Computed values

Ir2Al9 (space group P21/c); PBE; mean atomic volume 16.4 Å³ per atom; vs experimental value: volume 16.23 Å³/atom (diffraction)
ordered Hf0.5Ti0.5O2 (100) (space group I-4m2), 5.8 Å thick layer; PBEsol; surface energy γ 0.86 J/m^2
Co2NiSi6 (10-10) (space group P-3m1), 9.8 Å thick layer; PBE; electronic density of states near the Fermi level (within about 0.2 eV) 0.378 states/eV per atom
paratellurite (TeO2), (001) slab, 7.4 Å thick layer; PBEsol; E_vac − E_CBM 2.90 eV
WMoSSe3 (space group P3m1), Ta_{W} (next to 3 S and 3 Se), 1 of 6 replaced; PBE+D3(BJ); unit-cell edge length a 3.261 Å; unit cell dimension c 25.07 Å; mean distance between the dopant and its 6 nearest neighbours 2.508 Å; change in cell volume per atom 0.383 %
As4S2Se2BrCl3 (space group Pm); LDA (remark: doubtful: it includes the strain energy of another functional's geometry); ΔEf -0.50 eV per atom
TiTa2W3 (100) (space group P2/m), 8.4 Å thick layer; PET-OMAD-S (machine-learned potential); surface energy γ 3.25 J/m^2
TiTaC2 (space group P4/mmm), neutral v_{C} (next to 2 Ta and 4 Ti), 32-atom supercell, referenced to the pure elements; PET-OMat-S (machine-learned potential); formation enthalpy 0.55 eV
CuI (space group P4/nmm); LDA; orientationally averaged effective hole mass (harmonic average) 0.519 m_0; vs experimental value: CuI (γ, F-43m): hole mass 1.4 m_e
zincblende FeN (110) (space group F-43m), 10.5 Å thick layer; PBE; nearest-neighbor distance averaged over all atoms 1.799 Å; film thickness measured between the outermost atomic centers 9.106 Å; minimum atomic pair distance r_min 1.741 Å
TiIrO4 (space group Cmmm); PBE; electronic density of states near the Fermi level (within about 0.4 eV) 0.381 states/eV per atom
TaCu (11-20) (space group P-6m2), 5.6 Å thick layer; PBE; calculated bandgap energy 0.00 eV